Simulation summary

Crystal, Symmetry, System, Theory, Remark, Volume per atom [Å³/atom], experiment
Al1 Si2 Y2, Immm, ε_biax = -0.75% in the (001) plane, r2SCAN, -, 20.1, unstrained Al1 Si2 Y2 (Immm): volume = 20.17 Å³/atom (diffraction)
Sr2HfCrO6, C2/m, -, PBE+U, -, 12.7, -
Li2 Nb1 O6 Ta1, R3, +3.6% [0001] uniaxial strain, MACE-MPA-0 (machine-learned potential), -, 11.2, -
Au2 Pb1 S3, Cc, +1% [010] uniaxial strain, PET-OMat-S (machine-learned potential), doubtful, 35.4, -
Al1 Pb6 Sn1 Zr10, P-31m, -, PBEsol, -, 21.9, -
Co1 Cr1 O4 Pt2, C2/m, ε_biax = +0.75% in the (001) plane, SevenNet-0 (machine-learned potential), doubtful: it relaxed to a cell whose proportions differ from the given one's by over 8%, 12.0, -
bcc Fe, -, -, EAM (force field), -, 11.8, "volume = 11.70 Å³/atom (8 K, diffraction)"
FeCoNi2, Pmma, -, EAM (force field), -, 11.2, -
C15 HfW2, Fd-3m, -, PBEsol, -, 17.9, volume = 18.08 Å³/atom (diffraction)
Mn1 Ni1 Te2, R-3m, -, MACE-MPA-0 (machine-learned potential), -, 21.2, -
As3 Ga1 In2, P3m1, "17% unlike-species pairs, P3m1 ordering", PET-OMat-S (machine-learned potential), -, 27.7, -
C1 Si3, R3, -, GFN1-xTB (tight binding), -, 15.9, -